We ran r²SCAN on a cadmium-on-indium substitution (CdIn) (next to 2 As and 2 Sb) in In₄AsSb₃ (Amm2, no. 38) (25% Cd substitution) and found that its a-axis lattice constant is 4.548 Å, its lattice constant b is 8.895 Å, its unit cell dimension c is 13.10 Å, its avg. dopant–NN distance (4 neighbors) is 2.759 Å and its atomic volume change ΔΩ/Ω_0 is -1.226 %.

Experiment gives Cu (phase not stated) a work function of 4.65 eV (polycrystal or average over low-index faces). When the (0001) surface of hcp Cu (P63/mmc) (4.1 Å film) is calculated with MS2 (remark: doubtful), the workfunction is 4.9 eV.

When MoWO₅ (Pm, no. 6) is calculated with optB88-vdW, the density of electronic states g(E) within roughly 0.4 eV on either side of the Fermi level is 0.333 states/eV per atom.

When a (11-20) slab of SrIn₂P₂ (P6₃/mmc, no. 194) (4.1 Å slab) is calculated with PBEsol, the surface energy σ is 0.7 J/m^2.

When FeAl (Pm-3m) is measured, the ordered moment is 0 μB (for Fe). We ran LDA on FeAl (Pm-3m) and found that its density of electronic states g(E) within roughly 0.2 eV on either side of the Fermi level is 1.123 states/eV per atom, its Fermi velocity averaged over the Fermi surface is 3.106 10⁵ m/s, its spin polarization near the Fermi level is -69.38 % and its highest spin moment of any atom is 0.671 Bohr magnetons.

We ran r²SCAN+D3(BJ) on In₄Te₂SeS (Cm, no. 8) and found that its calculated direct band gap is 0.569 eV.

We ran PW91 on a carbon-on-nitrogen substitution (CN) (next to 6 In) in YIn₃N₄ (Pm-3m, no. 221) (6.25% C substitution) and found that its density of electronic states g(E) within roughly 0.4 eV on either side of the Fermi level is 0.182 states/eV per atom.

We ran MACE-MPA-0 (machine-learned potential) on a (010) slab of Ru₂PAs (Pmc2₁, no. 26) (19.5 Å slab) and found that its surface energy σ is 1.8 J/m^2.

When Pt₂InAs (Pmn2₁, no. 31) is calculated with MACE-MPA-0 (machine-learned potential), the G_H is 33.07 GPa and the Hill Young's modulus E_H is 91.64 GPa.

When tungsten digermanide (I4/mmm, no. 139) is calculated with PBEsol, the formation energy from the elements is 0.0 eV atom⁻¹.

We ran PBEsol on MgCdZn₂Si₂O₈ (C2, no. 5) and found that its mass per unit volume is 4.485 g/cm3, its average nearest-neighbor distance is 1.748 Å, its a-axis lattice constant is 9.668 Å, its lattice constant b is 6.984 Å, its unit cell dimension c is 6.581 Å and its angle between the a and c axes of the conventional cell is 131.2 degrees.

We ran PBEsol on a (11-20) slab of Zn₅S₃Se₂ (R3m, no. 160) (3.9 Å slab) and found that its ionization potential (IP) is 6.0 eV.